Simulation summary

In2Cu4TiMg in P4/mmm, no. 123
functional: HSE
theoretical band gap: 0.0 eV

BaBiSe3 in C2/m
functional: DD-PBE0+SOC
theoretical band gap: 1.0 eV
experiment: BaBiSe3 (orthorhombic BaBiSe3 type, P212121): band gap = 0.9 eV (powder, 300 K, diffuse reflectance)

K3RbGe2As4 in Cm
functional: HSE
theoretical band gap: 1.6 eV

TaW2 in Cmcm, no. 63
functional: HISS
theoretical band gap: 0.0 eV